Calculated properties

LDA gives ordered Cs$_{0.5}$K$_{0.5}$NaTe (space group P$\bar{3}$m1) a calculated E$_g$ of 2.0 eV.

HSE06 predicts that CaGeSeO6 (space group P312) has a formation enthalpy of -1.6 eV atom⁻¹.

PBEsol predicts that CuAl$_7$ (space group P$\bar{1}$) (fixed AgAl$_7$ cell) has a DOS within ~0.2 eV of E$_F$ of 0.361 states/eV per atom.

B3LYP predicts that defect chalcopyrite MnGa$_2$Se$_4$ (-3.6% (001) biaxial strain, out-of-plane dimension fixed) (remark: doubtful: the step to a band edge, which was taken from another method's bands, may not hold here) has a calculated E$_g$ of 2.6 eV. As measured, unstrained MnGa2Se4 (I-4) has a band gap of 2.5 eV (single crystal, 298 K, optical absorption edge).

PET-OMAD-S+D3(BJ) (machine-learned potential) gives AgHg$_2$GaTe$_4$ (space group I$\bar{4}$2m) (biaxially strained by +1.2% in the (001) plane) an E$_{strained}$ − E$_{unstrained}$ of 1.040 meV/atom and a ⟨σ$_∥$⟩ (tension positive) of 0.432 GPa.

PET-OMat-S (machine-learned potential) predicts that TiNbGaAl (space group Pmmm) (-2% biaxial strain in the (100) plane) has an E$_{strained}$ − E$_{unstrained}$ of 6.127 meV/atom and a ⟨σ$_∥$⟩ (tension positive) of -3.110 GPa.

r²SCAN predicts that MgAl$_2$SnO$_6$ (space group R3) (biaxially strained by +1% in the (0001) plane) has an E$_{strained}$ − E$_{unstrained}$ of 2.909 meV/atom and a ⟨σ$_∥$⟩ (tension positive) of 4.739 GPa.

r²SCAN predicts that Ba3Lu4O9 (space group R3) (-2.4% biaxial strain in the (10-10) plane) has a ⟨σ$_∥$⟩ (tension positive) of -5.769 GPa.

PBEsol predicts that TaV$_3$N$_4$ (space group Cmm2) has a formation enthalpy of -1.3 eV atom⁻¹.

DD-PBE0 gives LiYSeTe (space group P3m1) a calculated smallest direct gap of 3.416 eV.

r²SCAN predicts that ZrMoN (space group P4/nmm) (+1% strain along [110], no Poisson relaxation) has an average nearest-neighbor distance of 2.220 Å, a shortest Mo–neighbor distance in the first coordination shell of 2.193 Å and a maximum first-shell Mo–neighbour separation r$_{max}$ of 2.193 Å.

MS-B86bl predicts that TiMnTe$_4$ (space group P$\bar{3}$m1) (at 0.5 GPa) has a DOS within ~0.2 eV of E$_F$ of 0.504 states/eV per atom, a degree of spin polarisation around E$_F$ of 43.36 % and a maximum site-projected spin moment of 3.348 Bohr magnetons.